- PdCoSi2 (P2_1), -1.5% biaxial strain in the (001) plane: PET-OMat-S (machine-learned potential) cell volume per atom 12 Å³/atom
- NiCoTi2Si2 (Amm2), -3% biaxial strain in the (010) plane: PBEsol cell volume per atom 12 Å³/atom
- PbAg2O2 (C2/c), -3% uniaxial strain along [100]: PBE cell volume per atom 19 Å³/atom; vs experiment: unstrained PbAg2O2 (C2/c): volume = 17.30 Å³/atom (diffraction)
- Mo2CoNiP2 (P-62m), at 6 GPa: PBE cell volume per atom 12 Å³/atom
- AlIn2As2Sb (Imm2): AM05 cell volume per atom 29 Å³/atom
- HfSi4C3Ge2 (I-4m2), -1% uniaxial strain along [001]: PBEsol cell volume per atom 15 Å³/atom
- ZnAl2GeO6 (P-6m2): rev-vdW-DF2 cell volume per atom 11 Å³/atom
- WTiSi2 (Pmc21), +2% biaxial strain in the (001) plane: PBEsol cell volume per atom 14 Å³/atom
- InGa4Sb5 (I-4m2): PBEsol cell volume per atom 30 Å³/atom
- CuAu-ordered Ga2AsSb, +2.4% biaxial strain in the (001) plane: r2SCAN cell volume per atom 26 Å³/atom
- Ga3AlO6 (R3), +1.6% biaxial strain in the (10-10) plane: PET-OMAD-S (machine-learned potential) cell volume per atom 10 Å³/atom
- CrNbTa2N4 (P3m1), +2.4% biaxial strain in the (0001) plane: AM05 (remark: doubtful) cell volume per atom 12 Å³/atom